[HSE06 hybrid DFT] Cu2PbO2 (C2/c, No. 15): calculated minimum vertical gap between the valence and conduction bands = 1.72 eV, bandgap calculated with spin–orbit coupling (SOC) = 1.47 eV, calculated minimum direct band gap with spin-orbit coupling = 1.62 eV; vs lab value: band gap = 1.7 eV (powder, optical measurement)
[r2SCAN meta-GGA] SnTaS2 (P-6m2): ρλ product along the least favorable axis = 58.6 ×10⁻¹⁶ Ω m²